formula; symmetry; system; experiment; method; remark; result
Y4Ir2Pd; R-3m; Zr substituting for Y (7-fold site), 1 in 16; -; r2SCAN; -; "lattice parameter along the a axis 4.816 Å; c 23.65 Å; average bond length at the dopant site (7 nearest neighbors) 2.858 Å; relative variation of the volume per atom -0.765 %"
titanium aluminum antimonide Ti₈AlSb₂; C2/m, #12; (001) surface, slab thickness = 12.7 Å; -; HSE06; -; WF 3.80 eV
Ca6Cu2Au; P-31m; -; -; PBEsol; -; enthalpy of formation -0.15 eV atom⁻¹
gold silver germanide Au₅Ag₄Ge; P4/mmm, #123; (101) surface, slab thickness = 11.4 Å; -; r2SCAN; -; surface formation energy 0.93 J/m^2
rubidium potassium platinum oxide RbK₂PtO₄; I-4m2, #119; (100) surface, slab thickness = 15.8 Å; -; HSE06; -; WF 4.88 eV
eta-Fe₅Si₃; -; ruthenium dopant on an iron site (8-fold site), on 1 of 20 sublattice sites; -; MACE-MPA-0 (machine-learned potential); -; substitution energy 0.44 eV
intermetallic MoMnCo₂; P4/mmm, #123; -; -; PBEsol; -; "density of electronic states g(E) within roughly 0.4 eV on either side of the Fermi level 0.883 states/eV per atom; spin polarization near E_F 0.78 %; largest local magnetic moment (spin contribution) 1.361 μB"
intermetallic Co₂AgSn₄; R-3m, #166; (10-11) surface, slab thickness = 10.7 Å; -; r²SCAN+rVV10; -; density of electronic states g(E) within roughly 0.2 eV on either side of the Fermi level 0.702 states/eV per atom
intermetallic Mn₃Ga; P2₁/m, #11; -; -; PBEsol; doubtful; "lattice parameter along the a axis 5.033 Å; lattice parameter b 4.143 Å; c 5.036 Å"
InSbCl₆; P312, #149; neutral helium interstitial defect, relative to the pure elements, supercell of 24 atoms; -; r²SCAN+D4; doubtful: it includes the strain energy of another functional's geometry; formation energy E_f 0.22 eV
Ag₂HgSI₂; Cmc2₁, #36; -; volume = 30.60 Å³/atom (diffraction); PBEsol; -; atomic volume 30.2 Å^3/atom
cesium lead iodide CsPbI₃; Cmcm, #63; neutral vacancy on the cesium sublattice, relative to the pure elements, supercell of 30 atoms; -; PBEsol; -; formation energy E_f 3.88 eV
niobium molybdenum nitride Nb₂Mo₃N₅; P-6m2, #187; carbon dopant on a nitrogen site (site 3 of 3), on 1 of 20 sublattice sites; -; r²SCAN+SOC; doubtful: it includes the strain energy of another functional's geometry; substitution energy -0.16 eV
Fr₂HCl; R-3m, #166; -; -; r²SCAN+SOC; -; computed minimum direct band gap 3.344 eV
Sr2SiS4; Ama2; neutral Li interstitial, 28-atom cell; -; PBEsol; doubtful; "total spin magnetic moment of the cell 0.333 μB; largest local magnetic moment (spin contribution) 0.027 μB"
RuN2; Pnnm; (100) surface, 6.1 Å film; -; TM; -; density of electronic states g(E) within roughly 0.2 eV on either side of the Fermi level 0.832 states/eV per atom
Zr5SnGe2; Fmmm; -; -; r²SCAN-L; -; density of electronic states g(E) within roughly 0.4 eV on either side of the Fermi level 0.972 states/eV per atom
CoPt2Si3; P21/m; -; -; r2SCAN; -; atomic volume 13.4 Å^3/atom
Pb3SnS2Se2; Cmmm; neutral Pb vacancy (next to 2 S and 4 Se), 32-atom cell, from the pure elements; -; HSE06; doubtful: it includes the strain energy of another functional's geometry; formation energy E_f 1.22 eV
intermetallic TiPdNiSn; F-43m, #216; (110) surface, slab thickness = 8.8 Å; -; PBEsol; -; density of electronic states g(E) within roughly 0.2 eV on either side of the Fermi level 0.885 states/eV per atom
Ga₄NP₂As; P3m1, #156; (11-20) surface, slab thickness = 7.4 Å; -; HSE06; -; conduction band minimum below the vacuum level 3.76 eV
enargite Cu₃AsS₄; -; lead dopant on a copper site (site 1 of 2), on 1 of 12 sublattice sites; -; r2SCAN; -; "lattice parameter along the a axis 7.716 Å; lattice parameter b 6.391 Å; c 6.171 Å; average bond length at the dopant site (4 nearest neighbors) 2.808 Å; relative variation of the volume per atom 5.109 %"
intermetallic CaGa₄; I4/mmm, #139; (100) surface, slab thickness = 13.0 Å; -; r²SCAN+D3(BJ)-ATM; -; WF 3.94 eV
D022 NbAl₃; -; calcium dopant on a niobium site, on 1 of 9 sublattice sites; -; SevenNet-l3i5 (machine-learned potential); -; substitution energy 1.66 eV